First-principles data

| compound | symmetry | theory | cell volume per atom [Å3/atom] | measured |
|---|---|---|---|---|
| PtCu$_6$ | R$\bar{3}$, rhombohedral | MEAM (force field) | 12 | - |
| V5Ni | Cmmm | PET-OMat-S (machine-learned potential) | 13 | - |
| ordered Ca$_2$Cu$_4$Si$_{0.5}$Ge$_{0.5}$As$_3$ | I$\bar{4}$2m, tetragonal | HSE06 | 18 | - |
| B$_2$NP | Pmn2$_1$, orthorhombic | r²SCAN+D3(BJ)-ATM | 9 | - |
| TaNb$_2$Mo$_9$ | Immm, orthorhombic | optPBE-vdW | 16 | - |
| YNp$_3$Sb$_4$ | Pm$\bar{3}$m, cubic | HSE06 | 32 | - |
| Ca$_5$In | P$\bar{1}$, triclinic | PBEsol | 36 | - |
| Sn$_4$Se$_4$S | Cm, monoclinic | MACE-MPA-0 (machine-learned potential) | 27 | - |
| ordered Hf$_{0.5}$Ti$_{0.5}$Te$_{1.25}$S$_{0.25}$Se$_{0.5}$ | P1, triclinic | r²SCAN+D3(BJ) | 27 | - |
| HfTi$_2$Ir$_2$PdZnIn$_2$ | Amm2, orthorhombic | r2SCAN | 17 | - |
| ordered Ba$_{0.75}$Sr$_{0.25}$Ir | Pm, monoclinic | BEEF-vdW | 31 | - |
| HfGeO$_4$ | Cmmm, orthorhombic | MACE-MPA-0 (machine-learned potential) | 11 | HfGeO4 (I41/a): volume = 10.34 Å³/atom (diffraction) |
| BaAgSn | P4/nmm | SevenNet-l3i5 (machine-learned potential) | 32 | - |
| PoS$_2$ | Fm$\bar{3}$m, cubic | PET-MAD-S 1.6 (machine-learned potential) | 24 | - |
| Rh$_4$Cu$_5$ | I4/mmm, tetragonal | LDA | 12 | - |
| Sr2AlPbBi4 | Pmma | r2SCAN | 31 | - |